First-principles data

Task: estimate the PBEsol result for C15 HfNi2 (space group No. 227).
Answer: volume 13.3 Å³/atom
Experiment gives it a volume of 13.72 Å³/atom (diffraction).

Task: estimate the MACE-MPA-0 (machine-learned potential) result for MgNb2O6 (space group No. 65).
Answer: volume 12.0 Å³/atom
As measured, MgNb2O6 (Pbcn) has a volume of 11.31 Å³/atom (diffraction).

Q: What does PBE give for ordered Cd0.2Zn0.8S0.2Se0.8 (space group No. 160) (uniaxial [0001] strain of +1.5%)?
A: The volume is 24.2 Å³/atom.

Task: estimate the SevenNet-l3i5 (machine-learned potential) result for ZnAl2PbO6 (space group No. 187).
Answer: volume 11.9 Å³/atom

Task: estimate the optB88-vdW result for WN2 (space group No. 187) (uniaxial [1-100] strain of +1%).
Answer: volume 9.7 Å³/atom
When unstrained WN2 (R-3m) is measured, the volume is 13.18 Å³/atom (diffraction).

Task: estimate the PBEsol result for ordered Hf0.25Ti0.75O2 (space group No. 13) (50% unlike-species pairs, P2/c ordering).
Answer: volume 12.0 Å³/atom

Q: What does r²SCAN give for Hf2Nb2CN3 (space group No. 6) (biaxial ε∥ = +1.5%, (001) plane)?
A: The volume is 11.6 Å³/atom.

Task: estimate the PET-OMat-S+D3(BJ) (machine-learned potential) result for ordered Sb2S0.5Te2.5 (space group No. 6) (uniaxial [001] strain of -3%).
Answer: volume 30.2 Å³/atom

Q: What does PBEsol give for NiAuSn8 (space group C222)?
A: The volume is 23.5 Å³/atom.

Q: What does r²SCAN+SOC give for NbWAl6 (space group P4/mmm) (at 16 GPa)?
A: The volume is 14.0 Å³/atom.

Task: estimate the RPBE result for TiMo6Al (space group No. 200) (uniaxial [111] strain of +1.5%).
Answer: volume 16.1 Å³/atom

Task: estimate the TPSS result for ordered MgSe0.25Te0.75 (space group No. 115) (biaxial ε∥ = -0.75%, (100) plane).
Answer: volume 32.0 Å³/atom

Q: What does PET-OMat-S (machine-learned potential) give for Zr6BSn2 (space group P-62m)?
A: The volume is 20.9 Å³/atom.

Task: estimate the LDA result for CoAl3 (space group No. 221) (uniaxial [111] strain of +1.2%).
Answer: volume 13.0 Å³/atom

Task: estimate the PBE result for Li4AgCl5 (space group Immm).
Answer: volume 18.4 Å³/atom

Task: estimate the PBEsol result for Ca6P3Br2Cl (space group No. 157).
Answer: volume 28.9 Å³/atom

Task: estimate the PBEsol result for SnSiO3 (space group No. 13).
Answer: volume 13.3 Å³/atom

Task: estimate the PET-OMAD-S (machine-learned potential) result for ordered Hf0.25Ti0.75Si0.5Ge0.5 (space group No. 6) (uniaxial [100] strain of +2%).
Answer: volume 15.8 Å³/atom

Task: estimate the PBEsol result for B2 ScAg (space group Pm-3m).
Answer: volume 19.4 Å³/atom
In experiments on it, the volume is 19.86 Å³/atom (diffraction).

Q: What does SevenNet-l3i5 (machine-learned potential) give for ScPb2TaO6 (space group No. 38) (biaxial ε∥ = +3.6%, (010) plane)?
A: The volume is 14.9 Å³/atom.

Q: What does PBE give for GdRuNiSi2 (space group No. 119)?
A: The volume is 16.0 Å³/atom.

Task: estimate the PET-OMat-S (machine-learned potential) result for Li3Bi (space group No. 194) (uniaxial [11-20] strain of +2.4%).
Answer: volume 21.6 Å³/atom

Q: What does PET-MAD-S 1.6 (machine-learned potential) give for ZnCu2 (space group I4/mmm)?
A: The volume is 12.1 Å³/atom.

Task: estimate the PBE result for MoMnZnAl9 (space group No. 187).
Answer: volume 16.1 Å³/atom

Task: estimate the PET-OMat-S (machine-learned potential) result for Ti3NbN4 (space group R-3m).
Answer: volume 10.0 Å³/atom

Q: What does MACE-MPA-0 (machine-learned potential) give for AuInCr4Te8 (space group F-43m)?
A: The volume is 28.3 Å³/atom.

Task: estimate the PET-OMat-S (machine-learned potential) result for Zr2VCo3Si3 (space group No. 38).
Answer: volume 13.9 Å³/atom

Q: What does revPBE give for AuAg3 (space group No. 65)?
A: The volume is 18.7 Å³/atom.

Q: What does PBE give for NbSiC2 (space group P63mc) (-1.6% uniaxial strain along [11-20])?
A: The volume is 12.3 Å³/atom.

Q: What does r²SCAN give for Al2AsSb (space group P4/mmm) (at 4 GPa)?
A: The volume is 20.1 Å³/atom.

Q: What does GFN1-xTB (tight binding) give for ordered Ga0.5Al0.5P (space group No. 8) (50% unlike-species pairs, Cm ordering)?
A: The volume is 21.9 Å³/atom.

Q: What does PET-OMat-S (machine-learned potential) give for TaWMo2P4 (space group No. 38) (biaxial ε∥ = +1%, (001) plane)?
A: The volume is 15.1 Å³/atom.